First-principles data

Q: What does GGA-PBEsol give for Al$_{3}$PAs$_{2}$ in P3m1 (+1% biaxial strain in the (0001) plane)?
A: The static ε$_{r}$ is 11.3.

Task: estimate the PBE+D3(BJ) result for Sn$_{2}$SSe$_{3}$ in P3m1.
Answer: heat of formation -0.41 eV per atom

Q: What does PET-MAD-S 1.6+D3(BJ) (machine-learned potential) give for BiSbSTe$_{2}$ in R3m?
A: The Voigt–Reuss–Hill shear modulus is 19.56 GPa, the Hill Young's modulus E$_{H}$ is 49.46 GPa, the C$_{11}$ is 74.24 GPa, the C$_{12}$ is 24.10 GPa, the C$_{13}$ is 22.03 GPa and the C$_{33}$ is 42.03 GPa.

Q: What does GGA-PBE give for SrTaO3 in Pm-3m (on the lattice of BaTaO3)?
A: The average nearest-neighbor distance ⟨d$_{NN}$⟩ is 2.233 Å and the average of the 12 shortest interatomic distances from the Sr site is 2.916 Å.

Task: estimate the r2SCAN meta-GGA result for Pt$_{6}$GaAs in P4/mmm.
Answer: V/N 15.3 Å³/atom

Task: estimate the PBE0@PBE result for Mg$_{3}$Cd$_{2}$Zn$_{3}$Te$_{8}$ in Cmm2.
Answer: calculated direct band gap 2.927 eV

Q: What does GGA-PBEsol give for Ru$_{2}$Ir$_{2}$Co in R3m (+1.5% uniaxial strain along [0001])?
A: The a is 2.655 Å, the c-axis length is 32.61 Å, the density is 16.15 g/cm3, the average nearest-neighbor distance ⟨d$_{NN}$⟩ is 2.612 Å, the shortest Co–neighbor distance in the first coordination shell is 2.563 Å and the distance from Co to its farthest first-shell neighbor is 2.655 Å.

Q: What does DFT-LDA give for SbGaSe$_{2}$Te in R3m (remark: doubtful: it includes the strain energy of another functional's geometry)?
A: The heat of formation is -0.24 eV per atom.

Task: estimate the PET-OMat-S (machine-learned potential) result for SnSiGe2 in C2/m (-1% biaxial strain in the (001) plane).
Answer: energy relative to the unstrained structure 1.781 meV atom⁻¹ and avg. in-plane stress (+ = tension) -1.121 GPa

Q: What does GGA-PBE give for SnGeBi$_{2}$Te$_{5}$ in P1 (P1 order with 56% unlike pairs) (remark: doubtful: the gap is so narrow that the bands may be inverted)?
A: The m$_{e}$* is 0.11 m₀.

Q: What does MACE-MPA-0+D3(BJ) (machine-learned potential) give for ZnSiO$_{3}$ (zinc metasilicate) in R3m?
A: The V/N is 10.4 Å³/atom.
In experiments on ZnSiO3 (C2/c), the volume is 11.05 Å³/atom (diffraction).

Q: What does GGA-PBE give for LiAgB$_{2}$Si$_{2}$ in P$\bar{3}$m1 (at 3 GPa)?
A: The V/N is 13.1 Å³/atom.

Q: What does GGA-PBEsol give for CsCl-type rubidium chloride (+0.5% biaxial strain in the (110) plane)?
A: The m$_{e}$* is 0.36 m₀.
When unstrained RbCl (rock salt, Fm-3m) is measured, the electron mass is 1.04 m_e (polaron mass).

Q: What does RPBE give for In$_{2}$AlGaO$_{6}$ in Cm (-4.5% biaxial strain in the (100) plane)?
A: The energy relative to the unstrained structure is 37.05 meV atom⁻¹ and the avg. in-plane stress (+ = tension) is -10.37 GPa.

Q: What does GGA-PBEsol give for HfTiN in Cmmm (+3.6% uniaxial strain along [001])?
A: The V/N is 13.8 Å³/atom.

Task: estimate the PBE0@PBE result for InB$_{7}$N$_{8}$ in Amm2.
Answer: calculated bandgap energy 2.52 eV

Q: What does GGA-PBEsol give for LaPrCl$_{6}$ in P$\bar{6}$?
A: The V/N is 25.2 Å³/atom.

Q: What does PBE+U give for Mg$_{9}$GdPb$_{4}$ in I4/mcm?
A: The heat of formation is 0.01 eV per atom.

Task: estimate the TPSS result for wurtzite cadmium sulphide (remark: doubtful: it includes the strain energy of another functional's geometry).
Answer: energy difference ΔE with respect to the zincblende phase -3.58 meV atom⁻¹

Task: estimate the GFN1-xTB (tight binding) result for Nb in Im-3m.
Answer: V/N 19.1 Å³/atom
Experiment gives Nb (Im-3m) a volume of 17.98 Å³/atom (diffraction).

Task: estimate the PBE+D3(BJ) result for W$_{2}$MoS$_{5}$Se in Cm (+2% uniaxial strain along [010]).
Answer: calculated direct band gap 1.292 eV

Task: estimate the PET-OMat-S (machine-learned potential) result for θ-aluminum oxide in C2/m (+3% biaxial strain in the (001) plane).
Answer: energy relative to the unstrained structure 21.45 meV atom⁻¹ and avg. in-plane stress (+ = tension) 11.52 GPa

Task: estimate the HSE06@PBE result for InAlO$_{3}$ in R$\bar{3}$c.
Answer: calculated bandgap energy 3.70 eV

Task: estimate the PET-OMAD-S (machine-learned potential) result for Sc2AlN3 in Immm (+2.25% shear strain between [001] and [100]).
Answer: energy relative to the unstrained structure 2.194 meV atom⁻¹ and shear stress 3.015 GPa

Task: estimate the GGA-PBEsol result for MnCo$_{6}$Pt in P4/mmm (+2% uniaxial strain along [110], other dimensions held) (remark: doubtful).
Answer: magnetic moment 0.68 μB/atom

Task: estimate the EAM (force field) result for FeCo$_{6}$Pt in P4/mmm (remark: without LO-TO splitting).
Answer: maximum zone-center phonon frequency (no LO-TO splitting) 303 1/cm

Task: estimate the Stillinger-Weber (force field) result for Cd2Zn3S3Se2 in R3m.
Answer: V/N 22.9 Å³/atom

Q: What does WC give for HfSiO$_{4}$ (hafnium silicate) in P$\bar{3}$m1?
A: The V/N is 22.5 Å³/atom.
In experiments on HfSiO4 (I41/amd), the volume is 10.73 Å³/atom (diffraction).

Q: What does GGA-PBE give for GeO$_{2}$ (germania) in C2/c?
A: The average of the 4 shortest interatomic distances from the Ge site is 1.759 Å.

Q: What does MACE-MPA-0 (machine-learned potential) give for L12 PdFe$_{3}$?
A: The Voigt–Reuss–Hill shear modulus is 39.59 GPa, the Hill Young's modulus E$_{H}$ is 108.5 GPa, the C$_{11}$ is 156.9 GPa, the C$_{12}$ is 130.2 GPa, the C$_{44}$ is 78.61 GPa and the Voigt-Reuss-Hill Poisson ratio ν$_{VRH}$ is 0.370.

Q: What does PET-OMat-S (machine-learned potential) give for BiCoS$_{3}$ in P4mm (remark: doubtful: it relaxed to a cell whose proportions differ from the given one's by over 8%)?
A: The V/N is 20.4 Å³/atom.

Task: estimate the GGA-PBE result for LiSbO2 in R-3m.
Answer: harmonic mean of the directional hole effective masses 1.119 m₀, C$_{11}$ 143.9 GPa, C$_{12}$ 69.81 GPa, C$_{13}$ 38.97 GPa and C$_{33}$ 109.0 GPa